DFT results

Calculations on TaMo4 (I4/m, tetragonal) (+3.6% biaxial strain parallel to (001)) with HSE06 yield a calculated bandgap of 0.00 eV.
With TM, we obtain for La2NiN2 (I4/mmm, tetragonal) a ΔH_f of -1.15 eV atom⁻¹.
With PBEsol, we obtain for CaYIr2Ga (Imm2, orthorhombic) an elastic-constant Debye temperature T_D of 265.8 K.
With HSE06, we obtain for TiWB (Cmcm, orthorhombic) a ΔH_f of -0.63 eV atom⁻¹.
With PBEsol, we obtain for PtPd2Li (P4/mmm) a bulk modulus B of 166 GPa.
With PBEsol, we obtain for K2Al2Se3S (P1, triclinic) a highest phonon frequency at q = 0 for the cell used in the calculation of 475.4 1/cm and an excess enthalpy over a mechanical mixture of C2 KAlS2 and C2 KAlSe2 of 3.928 meV/atom.
With HISS, we obtain for Sc2YAlN4 (P4mm) (on the lattice of Sc2InAlN4) a calculated bandgap of 1.44 eV.
Calculations on GaAl3PSb3 (Cm) with PET-OMat-S (machine-learned potential) yield a G_VRH of 31.01 GPa, a Young's modulus E in the Hill approximation of 77.91 GPa, a ν_VRH of 0.256, a Vickers hardness (empirical model) of 4.683 GPa, a speed of sound (longitudinal, polycrystalline) of 4.795 km s⁻¹ and a S-wave velocity of the polycrystalline material of 2.745 km s⁻¹.
With AM05, we obtain for L12 TiPd3 (Pm-3m, cubic) (+0.75% biaxial strain parallel to (111)) a calculated bandgap of 0.00 eV.
With r2SCAN+rVV10, we obtain for ordered MoGe0.5Si1.5 (C2, monoclinic) a D(E) averaged from about 0.2 eV below to about 0.2 eV above E_F of 0.209 states/eV per atom.
With rMS-RPBEl, we obtain for TiWMoIr (F-43m, cubic) a volume per atom of 15.2 Å³/atom.
Calculations on tetragonal AgInS2 (-3% biaxial strain parallel to (001)) with r2SCAN yield a volume per atom of 24.2 Å³/atom. In experiments on unstrained AgInS2 (I-42d), the volume is 24.16 Å³/atom (diffraction).
Calculations on Pb3MgSe4 (R-3m, rhombohedral) with GFN1-xTB (tight binding) yield a G_VRH of 31.17 GPa, a Young's modulus E in the Hill approximation of 82.88 GPa, an elastic stiffness c11 of 114.0 GPa, an elastic stiffness c12 of 57.58 GPa, an elastic stiffness c13 of 68.49 GPa and an elastic stiffness c33 of 112.6 GPa.
Calculations on Cd3HgS2Se2 (R3m) with PBEsol yield a lowest zone-center optical phonon frequency (negative if imaginary) of 21.81 1/cm.
Calculations on TiNbMoGa (Cmm2, orthorhombic) with r2SCAN yield a volume per atom of 16.1 Å³/atom.
With r2SCAN, we obtain for Na2KPS4 (I-42m) a static dielectric constant κ of 7.4.